First-principles data

- monoclinic Ag3CuIn2 in Pm, +1.5% shear strain between [001] and [010]: DFT-r2SCAN (remark: without LO-TO splitting) ω_max(Γ) 173 cm-1
- Rb2CsIrO6 in Fm-3m: SevenNet-0 (machine-learned potential) atomic volume 21 A^3/atom
- hexagonal MoN in P6_3/mmc, at 6 GPa: optB86b-vdW density of states within about 0.2 eV of the Fermi energy 0.381 states/eV per atom
- hexagonal Sc2SbS in P-6m2: DFT (LDA) minimum optical phonon frequency ω_min at the Γ point (imaginary modes negative) 168.1 cm-1
- orthorhombic CO2 in Pnma, at 2 GPa: HSE06+D3 (remark: without LO-TO splitting) ω_max(Γ) 2491 cm-1; vs experimental value: CO2 (alpha-CO2 (cubic), Pa-3): highest zone-centre phonon 2344 cm⁻¹ (film, 65 K, infrared transmission spectroscopy)
- trigonal ordered Mg0.25Zn0.75S in P3m1: revM11 calculated Eg 8.5 eV; vs experimental value: Mg0.25Zn0.75S (alloy, P63mc): band gap 3.95 eV (film, 300 K, optical transmission)
- tetragonal ordered MgSe0.2Te0.8 in I-4m2, -3% biaxial strain in the (001) plane, other dimensions held: DFT-HSE06 calculated Eg (direct) 3.205 eV
- hexagonal Zn2Y in P6/mmm: DFT (LDA) density of states within about 0.2 eV of the Fermi energy 0.726 states/eV per atom, mean carrier speed at the Fermi energy 4.529 10⁵ m/s